Compound; Symmetry; System; observed; Theory; Result
monoclinic Nb5Se2S2; #12; -; -; r2SCAN meta-GGA; V/N 18.0 Å³ per atom
cubic AgBC4N4; #215; -; -; r2SCAN meta-GGA; V/N 18.9 Å³ per atom
orthorhombic RbCu2TaSe4; #40; -; -; r2SCAN meta-GGA; formation energy from the elements -0.88 eV atom⁻¹
cubic La3Al5O12; #230; wavelength: 165, thickness: 2000, diameter: 80, bias: 5, gap: HSE06, bands: semilocal; -; HSE06, with r²SCAN's spin-orbit correction; theoretical photodiode band gap 5.23 eV
TiTa4; R-3m; -; -; r2SCAN meta-GGA; "calculated density 14.38 g/cc; energy above the lowest-energy combination of other phases 54 meV atom⁻¹; cohesion energy 7.21 eV atom⁻¹; DOS at the Fermi level 1.43 per eV per atom"
(221) A15 V3Si surface; -; -; V3Si (A15 (beta-tungsten structure), Pm-3n): work function 4.4 eV ((001) face, previous measurement quoted); DFT (PBEsol); workfunction 4.08 eV
tetragonal MgMnSe2; #115; -; -; r2SCAN meta-GGA; formation energy from the elements -1.20 eV atom⁻¹
rhombohedral CdCN2; #166; -; -; evGW0; theoretical band gap Eg 4.30 eV